Dy2BC in Cmcm was studied in r²SCAN, where its volume per atom equals 16.8 Å3/atom. melilite-type Er2Be2SiO7 was studied in r²SCANh, where its volume per atom equals 10.2 Å3/atom. Within r²SCAN, Ba2BiH in P4/nmm is found to have a volume per atom of 33.4 Å3/atom. Mo3Si in P42/nbc was studied in r²SCAN, where its volume per atom equals 14.9 Å3/atom. Measurements on Mo3Si (Pm-3n) find a volume of 14.61 Å³/atom (diffraction). Bi4Ta2O11 in P-1 was studied in r²SCANh, where its volume per atom equals 14.5 Å3/atom. NdScGe in I4/mmm was studied in r²SCAN+rVV10, where its volume per atom equals 24.6 Å3/atom. BaPr2PdO5 in P4/mbm was studied in r²SCAN, where its volume per atom equals 15.3 Å3/atom. As measured, it has a volume of 15.03 Å³/atom (diffraction). Within r²SCAN, Tl2Ba3O6 in I4/mmm is found to have a volume per atom of 18.4 Å3/atom. PbSb4S7 in P-3m1 was studied in HSE06+D3, where its volume per atom equals 23.3 Å3/atom. Zr3Ni4Si4 in Immm was studied in r²SCAN, where its volume per atom equals 14.2 Å3/atom. Mn6Ru2H in I4/mmm was studied in r²SCAN, where its volume per atom equals 12.7 Å3/atom. Hf3ZrO in P-1 was studied in r²SCAN, where its volume per atom equals 18.5 Å3/atom.